First-principles data

Se3Sr2 in P-1 was studied in r2SCAN+rVV10, where its volume equals 29.7 Å³/atom.

zinc-blende InAs in F-43m was studied in r2SCAN+rVV10, where its volume equals 28.1 Å³/atom. As measured, it has a volume of 27.79 Å³/atom (diffraction).

Within r2SCAN, Br3RbV in P6_3/mmc is found to have a volume of 30.4 Å³/atom. Experimentally, it has a volume of 29.85 Å³/atom (diffraction).

Al4CuMn3 in Pmmm was studied in r2SCAN, where its volume equals 13.5 Å³/atom.

Within r2SCAN, cubic perovskite F3MgTl is found to have a volume of 13.6 Å³/atom.

InTi2V in P4/mmm was studied in r2SCAN, where its volume equals 17.4 Å³/atom.

Within r2SCAN, Ga2LaPdPt in P4/nmm is found to have a volume of 19.6 Å³/atom.

C2O6Rb2Sr in R-3m was studied in r2SCAN, where its volume equals 15.8 Å³/atom.

Within r2SCAN, Ca2O4Zr in Pbam is found to have a volume of 13.2 Å³/atom.

Within r2SCAN, CoPZr in Pnma is found to have a volume of 13.8 Å³/atom.

Within r2SCAN+rVV10, CaMnSe2 in P3m1 is found to have a volume of 25.8 Å³/atom.

Within r2SCAN, Ge2La3Zn2 in Immm is found to have a volume of 25.5 Å³/atom.

Within r2SCAN+rVV10, B4Fe2Mn in Immm is found to have a volume of 7.9 Å³/atom.

Within r2SCAN, RbLiP2O6 in Fdd2 is found to have a volume of 14.4 Å³/atom. When RbLiP2O6 (Fdd2) is measured, the volume is 14.33 Å³/atom (296 K, diffraction).

Within r2SCAN, C2TaTi3 in R-3m is found to have a volume of 13.4 Å³/atom.

Within r2SCAN+U+rVV10, Ni7O24P6 in P-1 is found to have a volume of 10.5 Å³/atom.

Within r2SCAN+U+rVV10, Cl2Co4O12SrTe4 in C2/c is found to have a volume of 15.9 Å³/atom.

Within r2SCAN, GeMnRh in Ima2 is found to have a volume of 14.7 Å³/atom. Experiment gives it a volume of 14.71 Å³/atom (diffraction).

Within r2SCAN+D4, C8F12PtS4 in P2_1/c is found to have a volume of 14.5 Å³/atom. As measured, it has a volume of 14.85 Å³/atom (150 K, diffraction).

Fe13Pt3 in Amm2 was studied in r2SCAN, where its volume equals 12.7 Å³/atom.

Within HSE06, AgBa2F2InP2 in P-4m2 is found to have a volume of 22.1 Å³/atom.

Cu2HgSiSe2S2 in C2 was studied in r2SCAN+rVV10, where its volume equals 20.5 Å³/atom.

Within r2SCAN, BaAg2O2 in P-3m1 is found to have a volume of 17.3 Å³/atom.

Within r2SCAN+rVV10, SSeSi in C2/m is found to have a volume of 26.3 Å³/atom.

AgAlCd2S4 in Pmn2_1 was studied in r2SCAN+rVV10, where its volume equals 23.0 Å³/atom.

Ir19P12Tm5 in P-62m was studied in r2SCAN, where its volume equals 15.0 Å³/atom.

BaFeO6Te in P312 was studied in r2SCAN+U, where its volume equals 14.9 Å³/atom.

Within r2SCAN, B2K2O6Zr in R-3m is found to have a volume of 12.8 Å³/atom. In experiments on B2K2O6Zr (R-3m), the volume is 12.83 Å³/atom (diffraction).

Y2P4O13 in C2/c was studied in r2SCAN, where its volume equals 14.6 Å³/atom. Measurements on Y2P4O13 (C2221) find a volume of 13.56 Å³/atom (diffraction).

Within r2SCAN+rVV10, Au4In3SbSn2 in P3m1 is found to have a volume of 23.4 Å³/atom.

Within r2SCAN, Ga2Mn3O8 in C2/m is found to have a volume of 10.6 Å³/atom.

PtAg8 in I4/mmm was studied in r2SCAN, where its volume equals 17.0 Å³/atom.